First-principles data

DFT (PBEsol) predicts that Heusler DyAg2In has an atomic volume of 20.2 Å3/atom. In the lab, it shows a volume of 20.62 Å³/atom (diffraction).
r²SCAN+rVV10 gives YAlSe3 in Pm an atomic volume of 27.7 Å3/atom.
r2SCAN meta-GGA predicts that a neutral platinum vacancy in tetragonal Pt8Al in I4/mmm (Pt-rich) has a formation enthalpy of 0.66 eV.
G0W0 from r²SCAN gives monoclinic ordered Ga0.25Al0.75N in Pm (start: r²SCAN) a minimum direct G0W0 band gap (r2SCAN starting point) of 5.56 eV and a smallest vertical gap minus band gap by single-shot GW on r2SCAN orbitals of 0.00 eV. Experimentally, Ga0.25Al0.75N (alloy, wurtzite, P63mc) has a band gap of 5.25 eV (film, 300 K, deep-UV photoluminescence).
r2SCAN meta-GGA predicts that orthorhombic La2Zn5In in Cmcm (remark: with most of the surface rearranged) has an elongation ratio of the Wulff shape of 1.01, a flatness of the crystal's equilibrium form of 1.02, a surface energy weighted by Wulff facet area fractions of 1.021 J m⁻², a nanoparticle formation energy (size 5 nm) of -0.262 eV/atom and a Wulff crystal sphericity of 0.95.
r2SCAN meta-GGA gives monoclinic HgCd5O6 in C2/m a modulus of rigidity (G) of 38 GPa and an E-modulus of 104 GPa.
r2SCAN meta-GGA gives the (221) surface plane of L12 Pd3Au a WF of 5.04 eV.
r2SCAN meta-GGA gives trigonal Ga16MoSi15O48 in P312 a mass density of 4.30 g/cm³, an E_hull (compound itself excluded from the hull) of 93 meV per atom and an energy of cohesion of 5.62 eV/atom.